WMoTe4 [P-6m2]; DFT (r2SCAN) (remark: doubtful); orientationally averaged effective hole mass (harmonic average) 0.540 mₑ
Al2ScInN4 [P-42m]; DFT (r2SCAN); mean atomic volume 12.5 Å^3/atom
rutile NiF2 [P42/mnm], +1% biaxial strain in the (001) plane; DFT-PBEsol (remark: doubtful); strain perpendicular to the (001) plane -1.134 %
GaIn2N3 [P-3m1]; PW91 (remark: without LO-TO splitting); highest optical phonon frequency at Γ 530 1/cm
SnPbBr2I2 [Pm]; rev-vdW-DF2; electron effective mass m* 0.41 mₑ
LiAgSn [P63/mmc]; DFT (r2SCAN) (remark: doubtful: it includes the strain energy of another functional's geometry); formation energy per atom -0.21 eV atom⁻¹
SnSi5 [P3m1]; GW (G0W0 from PBE) (remark: doubtful: the step to a band edge, which was taken from another method's bands, may not hold here); computed Eg (direct) 0.900 eV
GaInPAs [Pm], +3% biaxial strain in the (100) plane; DFT-PBEsol; energy difference ΔE with respect to the unstrained lattice 17.91 meV/atom; average in-plane stress (tensile positive) 3.854 GPa
ZrO2 [P42/nmc], +2.4% uniaxial strain along [110]; DFT (LDA); mean atomic volume 10.9 Å^3/atom [measured: unstrained ZrO2 (P42/nmc): volume = 11.16 Å³/atom (diffraction)]
galena (lead monosulfide), +2.4% uniaxial strain along [111]; SCAN; mean atomic volume 26.6 Å^3/atom [measured: unstrained PbS (Fm-3m): volume = 26.06 Å³/atom (250 K, diffraction)]
GaP (gallium monophosphide); DFT (LDA); relative permittivity εr (electronic contribution, averaged over directions) 10.89; zero-frequency electronic refractive index (directional average) 3.300; birefringence Δn (ne − no) 0.000 [measured: electronic permittivity = 9.1 (optical dielectric constant), refractive index = 3.02]
tetragonal barium metatitanate [P4mm], -2.4% uniaxial strain along [110]; HSEsol; computed energy band gap 3.24 eV [measured: BaTiO3 (P4mm): band gap = 3.3 eV (n-type)]